Within r2SCAN meta-GGA, SrCa₂PdO₅ (space group Immm) is found to have a gap slope with pressure of 12.6 meV/GPa, a theoretical gap slope with log volume of -1.61 eV, a theoretical least direct gap slope with log volume of -2.90 eV and a hydrostatic bulk modulus of 127 GPa.
In the lab, MgTiO3 (R-3) shows a bulk modulus of 161 GPa (single crystal, high-pressure single-crystal X-ray diffraction). MgTiO3 (space group P-1) was studied in r2SCAN meta-GGA, where its gap slope with pressure equals 14.5 meV/GPa, its theoretical gap slope with log volume equals -0.96 eV, its theoretical least direct gap slope with log volume equals -1.69 eV and its hydrostatic bulk modulus equals 66.0 GPa.
Within r2SCAN meta-GGA, TeO₃ (space group P6₃22) is found to have a gap slope with pressure of 47.7 meV/GPa, a theoretical gap slope with log volume of -7.62 eV, a theoretical least direct gap slope with log volume of -8.18 eV and a hydrostatic bulk modulus of 160 GPa.
Within r2SCAN+rVV10, Ba₆Te₃SeS₂ (space group C2/m) is found to have a gap slope with pressure of -54.0 meV/GPa, a theoretical gap slope with log volume of 2.03 eV, a theoretical least direct gap slope with log volume of 2.06 eV and a hydrostatic bulk modulus of 37.6 GPa.
C₆H₁₁N₂O₄P (space group P1̄) was studied in r2SCAN+rVV10, where its gap slope with pressure equals -384 meV/GPa, its theoretical gap slope with log volume equals 3.75 eV, its theoretical least direct gap slope with log volume equals 0.95 eV and its hydrostatic bulk modulus equals 9.8 GPa.
In the lab, RuBr3 (Pmmn) shows a bulk modulus of 14 GPa (beta, chain structure with Ru-Ru dimers, 300 K, high-pressure synchrotron powder XRD). Within r2SCAN+rVV10, RuBr₃ (space group Pmmn) is found to have a gap slope with pressure of -63.1 meV/GPa, a theoretical gap slope with log volume of 1.03 eV, a theoretical least direct gap slope with log volume of 1.02 eV and a hydrostatic bulk modulus of 16.4 GPa.
Within r2SCAN meta-GGA, Ag3PdF6 (space group Fmmm) is found to have a gap slope with pressure of -9.7 meV/GPa, a theoretical gap slope with log volume of 0.51 eV, a theoretical least direct gap slope with log volume of 0.45 eV, a log moment slope with log volume of -0.20 and a hydrostatic bulk modulus of 53.2 GPa.
FePO₄·2H₂O (space group P2₁/c) was studied in r2SCAN+U, where its gap slope with pressure equals 37.6 meV/GPa, its theoretical gap slope with log volume equals -2.43 eV, its theoretical least direct gap slope with log volume equals -2.48 eV, its log moment slope with log volume equals 0.00 and its hydrostatic bulk modulus equals 64.6 GPa.